Simulation summary

Cs₁₂MnIr₃F₂₈ [No. 71] / DFT (r2SCAN) (remark: the magnetic order is undecided) / largest atomic moment: 2.44 μB
LaGd₁₅Bi₁₆O₄₈ [No. 146] / DFT (r2SCAN) (remark: the magnetic order is undecided) / largest atomic moment: 6.85 μB / magnetisation: 0.06 T / lead of parallel spins over the best other order: -3 meV per magnetic atom
CeScSi [No. 139] / DFT (r2SCAN) / largest atomic moment: 1.21 μB / magnetisation: 0.32 T / size of the spin polarisation at Fermi level: 83 % / lead of parallel spins over the best other order: 45 meV per magnetic atom; vs experimental value: CeScSi (P-1): ordered moment 1.51 μB (for Ce, 1.5 K, neutron powder diffraction)
Zn₈Ti₇NbF₄₈ [No. 148] / r2SCAN0 (remark: the magnetic order is undecided) / largest atomic moment: 0.49 μB / magnetisation: 0.01 T
SrN₂ [No. 139] / r2SCAN+rVV10 / largest atomic moment: 0.26 μB / magnetisation: 0.00 T / size of the spin polarisation at Fermi level: 0.00 % / lead of parallel spins over the best other order: -60 meV per magnetic atom
V₅Se₈ [No. 12] / DFT (r2SCAN) / largest atomic moment: 1.89 μB / magnetisation: 0.40 T / size of the spin polarisation at Fermi level: 100 % / lead of parallel spins over the best other order: 14 meV per magnetic atom
CrSeCl [No. 59] / r2SCAN+rVV10 (remark: the magnetic order is undecided) / largest atomic moment: 2.82 μB / magnetisation: 0.54 T / lead of parallel spins over the best other order: 0.0 meV per magnetic atom
Cd₁₁Ti(CN₂)₁₂ [No. 12] / B3LYP (remark: the magnetic order is undecided) / largest atomic moment: 1.39 μB / magnetisation: 0.04 T
Fe₄Al₃ [No. 139] / DFT (r2SCAN) / largest atomic moment: 2.63 μB / magnetisation: 0.00 T / size of the spin polarisation at Fermi level: 0.00 % / lead of parallel spins over the best other order: -11 meV per magnetic atom
Fe3Rh4Ge [P4/mmm] / DFT (r2SCAN) (remark: the magnetic order is undecided) / largest atomic moment: 3.48 μB / magnetisation: 0.43 T / size of the spin polarisation at Fermi level: 37 % / lead of parallel spins over the best other order: -2 meV per magnetic atom
Na₃GdI₆ [No. 14] / r2SCAN+rVV10 (remark: the magnetic order is undecided) / largest atomic moment: 7.00 μB / magnetisation: 0.22 T / lead of parallel spins over the best other order: 0.0 meV per magnetic atom
Nd₂MnGaO₆ [No. 14] / DFT (r2SCAN) (remark: 4f moments left out; the magnetic order is undecided) / largest atomic moment: 3.28 μB / magnetisation: 0.40 T / lead of parallel spins over the best other order: -1 meV per magnetic atom; vs experimental value: Nd2MnGaO6 (alloy, Pnma): ordered moment 2.8 μB (for Mn, 5 K, neutron powder diffraction), saturation moment per atom 0.608 μB (5 K, magnetometry in a 5 T field)